Computed values

Crystal & Space group & Case & Method & Remark & Result & expt. \\
\hline
BiI3 & P-31m & sheet, 1 layer & PBE+D3(BJ) & - & ionization potential 6.45 eV & BiI3 (R-3): ionisation energy 6 eV (film, ultraviolet photoelectron spectroscopy) \\
Nb3C2I & P-3m1 & neutral I-on-Nb antisite (6-fold site), 24-atom cell & DFT (LDA) & - & density of states within about 0.4 eV of the Fermi level 0.512 states/eV per atom & - \\
monoclinic MgBeO2 & Cm, no. 8 & - & DFT-PBE & - & density 2.870 g/cm³; mean distance to the nearest neighbour 1.747 Å; lattice constant a 10.85 Å; lattice constant b 3.011 Å; lattice constant c 5.285 Å; β of the conventional cell 118.9 ° & - \\
Zr6CN3 & R3 & S substituting for N (site 3 of 3), 1 in 9 & DFT-PBE & - & density of states within about 0.4 eV of the Fermi level 0.528 states/eV per atom & - \\
Cs2LiGaF6 & P-3m1 & neutral F vacancy, 30-atom cell & DFT-PBEsol & - & mean outward shift of the defect site's first shell of neighbours 0.048 Å; largest shift of a host atom 0.294 Å & - \\
tetragonal WSi2 & I4/mmm, no. 139 & neutral nitrogen interstitial defect (N_{i}), calculated in a cell of 27 atoms & DFT-PBE & - & density of states within about 0.4 eV of the Fermi level 0.155 states/eV per atom & - \\
fluorite-type Al2Cu(110) surface & Fm-3m, no. 225 & t_film = 8.2 Å & DFT-PBE & - & density of states within about 0.2 eV of the Fermi level 0.496 states/eV per atom & - \\
cubic TaNb(110) surface & Pm-3m, no. 221 & t_film = 11.6 Å & SevenNet-l3i5 (machine-learned potential) & - & surface energy 1.91 J/m² & - \\
Ga7AsP3Sb3 & R3 & - & HSEsol & doubtful: it includes the strain energy of another functional's geometry & energy of mixing from Ga7As4Sb3 and Ga7P4Sb3 in the R3 structure 0.332 meV/atom & - \\
hexagonal BN & P-6m2, no. 187 & two-dimensional structure, thickness of 4 layers & vdW-DF-cx & - & cleavage energy 0.44 J/m² & - \\
Cr & - & (111)-oriented film, around 11 Å in thickness & DFT (r2SCAN) & - & computed band gap 0.00 eV & - \\
ThRhSi3 & I4mm & (100) surface, 8.5 Å film & DFT (LDA) & - & work function 4.10 eV & - \\